First-principles data

| Formula | Symmetry | System | Method | Result | experiment |
|---|---|---|---|---|---|
| beta-lithium aluminum hydride | - | uniaxial strain ε = +1% along [001] | GGA-PBEsol | lattice parameter a 4.502 Å; c lattice constant 10.04 Å; ρ<sub>calc</sub> 1.240 g/cc; ⟨d<sub>NN</sub>⟩ 1.713 Å; shortest Li–neighbor distance in the first coordination shell 2.011 Å; first-shell Li bond distance (max.) 2.132 Å | unstrained LiAlH4 (monoclinic, P21/c): density = 0.917 g/cm³ |
| BiSbSeTe<sub>2</sub> | Cm, #8 | -1.5% equibiaxial strain in (001) | PBE+D3(BJ) | lattice parameter a 19.82 Å; b-axis length 4.176 Å; c lattice constant 7.424 Å; ρ<sub>calc</sub> 7.221 g/cc; ⟨d<sub>NN</sub>⟩ 2.972 Å; shortest Se–neighbor distance in the first coordination shell 2.838 Å | - |
| Mo2VReS8 | P-6m2 | +1% biaxial strain in the (0001) plane | PBE+D3(BJ) | lattice parameter a 3.183 Å; c lattice constant 23.60 Å; ρ<sub>calc</sub> 5.497 g/cc; ⟨d<sub>NN</sub>⟩ 2.388 Å; shortest S–neighbor distance in the first coordination shell 2.352 Å; first-shell S bond distance (max.) 2.410 Å | - |
| Er<sub>4</sub>NiBiSb<sub>8</sub> | C2/m, #12 | - | GGA-PBE | lattice parameter a 23.69 Å; b-axis length 4.106 Å; c lattice constant 15.34 Å; angle β between the conventional lattice vectors a and c 98.80 deg | - |
| Sr<sub>2</sub>HfSnO<sub>6</sub> | P4/mmm, #123 | under 3 GPa | GGA-PBE | lattice parameter a 4.109 Å; c lattice constant 8.160 Å; ρ<sub>calc</sub> 6.852 g/cc; ⟨d<sub>NN</sub>⟩ 2.212 Å; shortest Hf–neighbor distance in the first coordination shell 2.048 Å; first-shell Hf bond distance (max.) 2.054 Å | - |
| BaCaV2O6 | Cmcm | - | PBE+U | lattice parameter a 7.782 Å; b-axis length 7.931 Å; c lattice constant 7.805 Å | - |
| D022 niobium trialuminide | I4/mmm, #139 | uniaxial strain ε = +2.4% along [001] | GGA-PBEsol | lattice parameter a 3.812 Å; c lattice constant 8.772 Å; ρ<sub>calc</sub> 4.530 g/cc; ⟨d<sub>NN</sub>⟩ 2.695 Å; shortest Nb–neighbor distance in the first coordination shell 2.695 Å; first-shell Nb bond distance (max.) 2.905 Å | unstrained NbAl3 (DO22, I4/mmm): density = 4.5 g/cm³ (approximate); unstrained NbAl3 (I4/mmm): a = 3.845, c = 8.601 Å (diffraction) |
| V<sub>3</sub>C<sub>2</sub>F | P-4m2, #115 | -2.4% equibiaxial strain in (001) | GGA-PBE | lattice parameter a 2.711 Å; c lattice constant 8.236 Å; ρ<sub>calc</sub> 5.374 g/cc; ⟨d<sub>NN</sub>⟩ 2.094 Å; shortest V–neighbor distance in the first coordination shell 2.061 Å; first-shell V bond distance (max.) 2.212 Å | - |